Calculated properties

r²SCAN predicts that t-HfO2 has a bulk modulus of 201 GPa. Experimentally, HfO2 (PbCl2 type, Pnma) has a bulk modulus of 340 GPa.

r²SCAN+rVV10 gives Er5In2Sb2 (Cmce) a bulk modulus of 70 GPa.

r²SCAN predicts that cubic SrVO3 (Pm-3m) has a bulk modulus of 198 GPa.

r²SCAN predicts that C15 SrRh2 has a bulk modulus of 118 GPa.

r²SCAN predicts that Tm2Cu2Pb (Cmmm) has a bulk modulus of 78 GPa.

r²SCAN+rVV10 predicts that Cs2Te2 (#55) has a bulk modulus of 16 GPa.

r²SCAN+U+rVV10 gives Li4Mn3Cl10 (#8) a bulk modulus of 32 GPa.

r²SCAN predicts that Co2Al (#164) has a bulk modulus of 176 GPa.

r²SCAN+rVV10 predicts that Ag8In7NbTe8Se8 (#5) has a bulk modulus of 48 GPa.

r²SCAN predicts that RbLiZn2O3 (#136) has a bulk modulus of 82 GPa.

r²SCAN predicts that U3Ge (#221) has a bulk modulus of 136 GPa.

r²SCAN gives InSbO4 (#65) a bulk modulus of 186 GPa.

r²SCAN predicts that Zr2Fe3Ni4 (C2/m) has a bulk modulus of 163 GPa.

r²SCAN+rVV10 predicts that NaVO2F2 (#4) has a bulk modulus of 54 GPa.

r²SCAN gives Mg3In (#166) a bulk modulus of 45 GPa.

r²SCAN predicts that RbPtSi (#64) has a bulk modulus of 49 GPa.

r²SCAN+rVV10 predicts that CsAgZrTe3 (#11) has a bulk modulus of 26 GPa.

r²SCAN predicts that La2O2(CO3) (#40) has a bulk modulus of 115 GPa.

r²SCAN+rVV10 gives MnPSe3 (#12) a bulk modulus of 29 GPa. Measurements on MnPSe3 (R-3) find a bulk modulus of 35 GPa (powder, high-pressure XRD equation of state).

r²SCAN+U predicts that LiNiIrF6 (#102) has a bulk modulus of 93 GPa.

r²SCAN predicts that Y2Pd2Ge3 (#63) has a bulk modulus of 112 GPa.

r²SCAN predicts that Y5Sb3 (#193) has a bulk modulus of 70 GPa.

r²SCAN predicts that PrBi7Zr6O24 (#1) has a bulk modulus of 76 GPa.

r²SCAN predicts that CdAsP (#96) has a bulk modulus of 55 GPa.